Simulation summary

According to DD-RSH-CAM, rhombohedral Al$_{4}$BP$_{5}$ (space group R3m, no. 160) has a calculated band gap E$_{g}$ of 1.9 eV.
At the HSE06 hybrid DFT level, hexagonal HfNiP (space group P$\bar{6}$m2, no. 187) ((0001)-plane biaxial strain: -2.4%) shows a calculated band gap E$_{g}$ of 0.0 eV.
At the r2SCAN+rVV10 level, NbMoSe3Te (space group P3m1) shows a calculated band gap E$_{g}$ of 0.0 eV.
At the HSE06 hybrid DFT level, rhombohedral Mg$_{3}$Nb$_{2}$O$_{8}$ (space group R$\bar{3}$m, no. 166) shows a calculated band gap E$_{g}$ of 6.1 eV.
At the evGW@r2SCAN level, CaTe (space group Pm-3m) shows a calculated band gap E$_{g}$ of 1.3 eV. Experimentally, CaTe (Fm-3m) has an optical gap of 4.1 eV.
According to vdW-DF-cx, tetragonal CaRu$_{2}$SiGe (space group I4mm, no. 107) has a calculated band gap E$_{g}$ of 0.0 eV.
At the GGA-PBEsol level, cubic Be$_{4}$IrAl (space group F$\bar{4}$3m, no. 216) shows a calculated band gap E$_{g}$ of 0.8 eV.
According to HSE06 hybrid DFT, wurtzite BP (space group P63mc) (+1.5% biaxial strain in the (10-10) plane) has a calculated band gap E$_{g}$ of 1.8 eV. Measurements on unstrained BP (zincblende, F-43m) find a band gap of 2.1 eV (300 K).
At the r2SCAN+D3(BJ) level, trigonal Ca$_{2}$Ga$_{2}$Se$_{5}$ (space group P$\bar{3}$m1, no. 164) (at the lattice parameters of Ca$_{2}$Al$_{2}$Se$_{5}$) shows a calculated band gap E$_{g}$ of 0.4 eV.
According to HSE06 hybrid DFT, tetragonal LiYSe$_{2}$ (space group P4/mmm, no. 123) (at the lattice parameters of LiYS$_{2}$) has a calculated band gap E$_{g}$ of 0.7 eV.
At the HSE06 hybrid DFT level, orthorhombic MnTe (manganese monotelluride) (space group Cmc2$_{1}$, no. 36) (+2.4% (100) biaxial strain, out-of-plane dimension fixed) shows a calculated band gap E$_{g}$ of 2.9 eV. Experiment gives unstrained MnTe (P63/mmc) a band gap of 1.27 eV.
According to HSE06 hybrid DFT, Nb2W2MoC5 (space group P3m1) has a calculated band gap E$_{g}$ of 0.0 eV.
According to r2SCANh, zinc metasilicate ilmenite has a calculated band gap E$_{g}$ of 5.7 eV.
According to optB88-vdW, Li2AgBiS4 (space group I-42m) has a calculated band gap E$_{g}$ of 0.5 eV.
According to HSE12, rhombohedral VFeF$_{6}$ (space group R$\bar{3}$, no. 148) (remark: doubtful) has a calculated band gap E$_{g}$ of 3.5 eV.
At the mTASK level, tetragonal yttrium orthoniobate (space group I4$_{1}$/a, no. 88) (uniaxial [001] strain of -0.75%) shows a calculated band gap E$_{g}$ of 5.1 eV. When unstrained YNbO4 (monoclinic fergusonite, C2/c) is measured, the band gap is 4.56 eV (powder, 300 K, diffuse reflectance).